First-principles data

Compound & Space group & Case & Method & Remark & Result & experimental value \\
\hline
Ni2SnSb & P-6m2 & - & DFT (LDA) & doubtful: it includes the strain energy of another functional's geometry & heat of formation -0.34 eV/atom & - \\
lead cadmium sulfide PbCdS$_{2}$ & P4/mmm, no. 123 & - & BEEF-vdW & - & near-Fermi-level density of states (DOS, window half-width ≈ 0.2 eV) 0.133 states/eV per atom & - \\
langasite-type La$_{3}$Ga$_{5}$SnO$_{14}$ & - & -3% biaxial strain parallel to (0001) & r²SCAN+rVV10 & - & computed direct gap E$_{g}$,dir 4.223 eV & unstrained La3Ga5SnO14 (P321): band gap 4.6 eV (UV-vis absorption edge) \\
TiCo3Pd5 & Imm2 & - & DFT-r2SCAN & - & volumetric mass density 10.09 g/cm3; average distance from each atom to its closest neighbor 2.634 Å; a 3.780 Å; b lattice parameter 8.085 Å; lattice parameter c 8.148 Å; Pd-site bond length averaged over the 12 nearest neighbours 2.703 Å & - \\
SiCAs$_{2}$ & Pmn2$_{1}$, no. 31 & - & rev-vdW-DF2 & - & heat of formation 0.55 eV/atom & - \\
tungsten tin selenide WSn$_{3}$Se$_{8}$ & P2/m, no. 10 & - & rev-vdW-DF2 & - & volume per atom 25.2 Å³ per atom & - \\
VMoCo$_{8}$ intermetallic & P4/m, no. 83 & - & DFT-r2SCAN & doubtful & net spin moment 1.18 μB per atom & - \\
magnesium mercury sulfide MgHg$_{2}$S$_{3}$ & Cc, no. 9 & - & TASK & - & median optical transition energy E$_{med}$ 5.932 eV & - \\
NaBa$_{2}$O$_{6}$At & Fm$\bar{3}$m, no. 225 & uniaxial strain ε = -3.6% along [001] & DFT-HSE06 & - & computed bandgap 2.93 eV & - \\
MgZn3O4 & Cm & - & DFT-PBEsol & - & volume per atom 11.9 Å³ per atom & - \\
CaRuC & P4/nmm & - & TPSS & doubtful: it includes the strain energy of another functional's geometry & heat of formation 0.07 eV/atom & - \\
Cs$_{3}$Rb$_{2}$CuSbAs & R3m, no. 160 & - & DFT-PBEsol & - & heat of formation -0.33 eV/atom & - \\
IrBO3 & R-3c & - & DFT-PBEsol & doubtful: two programs disagree under PBEsol & optical extinction coefficient at a wavelength of 193 nm 1.290 & - \\
VFeCo$_{6}$ intermetallic & P$\bar{6}$m2, no. 187 & - & DFT-r2SCAN & doubtful: the run may have ended in a false, metastable or unconverged electronic or spin state; without LO-TO splitting & highest Γ-point phonon frequency 288 1/cm & - \\
CaTaNbIr$_{3}$ intermetallic & I4/mmm, no. 139 & - & DFT-PBEsol & - & lowest zone-centre optic mode frequency (negative when imaginary) 58.85 1/cm & - \\
RhPt$_{8}$ intermetallic & I4/mmm, no. 139 & uniaxial strain ε = -1.5% along [001] & DFT-PBEsol & - & volume per atom 14.8 Å³ per atom & - \\
potassium gold phosphide KAu$_{2}$P & I$\bar{4}$2d, no. 122 & -1.5% biaxial strain parallel to (001) & DFT-r2SCAN & doubtful & electron effective mass m* 0.38 m_0 & - \\
strontium magnesium oxide SrMgO$_{4}$ & C2, no. 5 & +1.5% biaxial strain parallel to (100) & RS-DDH & - & strong-absorption onset (α = 10 μm⁻¹) 6.581 eV; reflectivity at 589 nm 6.361 %; index of refraction at 589 nm 1.675; optical extinction coefficient at a wavelength of 589 nm 0.000; index of refraction at 193 nm 2.068; optical extinction coefficient at a wavelength of 193 nm 0.026 & - \\
Au$_{3}$GeS$_{4}$ & Pmn2$_{1}$, no. 31 & - & DFT-HSE06 & - & computed bandgap 0.00 eV & - \\
Sn6Cd2TeSe7 & I4/mmm & - & DFT-PBEsol & - & near-Fermi-level density of states (DOS, window half-width ≈ 0.4 eV) 0.185 states/eV per atom & - \\
tantalum diarsenide (TaAs$_{2}$) & C2/m, no. 12 & +1% biaxial strain parallel to (001) & PET-OMat-S+D3(BJ) (machine-learned potential) & - & volume per atom 17.9 Å³ per atom & - \\
AlB2-type niobium diboride & P6/mmm, no. 191 & +1.2% biaxial strain parallel to (10$\bar{1}$0) & DFT-HSE06 & - & computed bandgap 0.00 eV & unstrained NbB2 (P6/mmm): band gap 0 eV (a metal, no gap) \\
Hf$_{3}$Sn intermetallic & Cmcm, no. 63 & - & PET-MAD-S 1.6 (machine-learned potential) & - & lowest zone-centre optic mode frequency (negative when imaginary) 53.94 1/cm & - \\
In$_{2}$AlP$_{2}$As & P3m1, no. 156 & - & GFN1-xTB (tight binding) & - & isotropic shear modulus μ (Hill approximation) 22.38 GPa; E$_{Hill}$ 59.97 GPa; elastic modulus C$_{11}$ 96.72 GPa; elastic modulus C$_{12}$ 47.64 GPa; elastic modulus C$_{13}$ 41.92 GPa; elastic modulus C$_{33}$ 105.1 GPa & - \\
BaPtCdGa2 & I-4m2 & -2.25% uniaxial strain along [110], other dimensions held & DFT (LDA) & - & near-Fermi-level density of states (DOS, window half-width ≈ 0.2 eV) 0.647 states/eV per atom & - \\
MgTiZn intermetallic & P4/nmm, no. 129 & - & PET-OMat-S (machine-learned potential) & - & heat of formation -0.11 eV/atom & - \\
NbMo$_{2}$Si$_{3}$C$_{6}$ & P3m1, no. 156 & - & revTPSS & - & near-Fermi-level density of states (DOS, window half-width ≈ 0.4 eV) 0.355 states/eV per atom & - \\
magnesium manganese oxide Mg$_{7}$MnO$_{8}$ & P4/mmm, no. 123 & uniaxial strain ε = -1% along [110] & DFT-r2SCAN & - & mean transverse strain ε$_{trans}$ 0.200 % & - \\
cubic perovskite potassium manganese chloride & - & -1% biaxial strain parallel to (111) & DFT-PBEsol & doubtful & electron effective mass m* 2.52 m_0 & - \\
bismuth oxyfluoride (BiOF) & R$\bar{3}$m, no. 166 & constrained to the HoOF lattice & DFT-HSE06 & - & computed bandgap 3.94 eV & unstrained BiOF (P4/nmm): band gap 3.4 eV \\
CrPd$_{9}$Au$_{2}$ intermetallic & I4/mmm, no. 139 & I4/mmm ordering, 56% unlike pairs & DFT-r2SCAN & doubtful & maximum atom-resolved spin moment 3.476 Bohr magnetons; ΔE relative to the P4/mmm configuration 5.490 meV atom⁻¹ & - \\
ordered GeSe$_{0.25}$Te$_{0.75}$ & Pm, no. 6 & pressurized to 6 GPa & DFT-PBEsol & - & volume per atom 22.7 Å³ per atom & - \\